Computed values

When a F interstitial defect in tetragonal Al7CuSr2 (P-4m2) is calculated with r2SCAN, the ΔV on adding one F atom is 14.7 Å³ and the F-induced change in net cell magnetic moment (one atom added) is 0.00 Bohr magnetons.
When Ga2Ge2O8Sr (P21/c) is measured, the volume is 14.67 Å³/atom (diffraction). When monoclinic Ga2Ge2O8Sr (C2/c) (compare: structure) is calculated with RPBE, the RPBE equilibrium volume is 16.15 Å³/atom and the RPBE formation energy is -1.861 eV per atom.
When orthorhombic Cu5La2Pd5 (Cmmm) is calculated with r2SCAN, the average volume per atom is 16.9 Å³/atom.
When the (11-20) surface of Y2ReAl3 (P63/mmc) is calculated with r²SCAN+rVV10, the E_vac − E_F is 3.83 eV.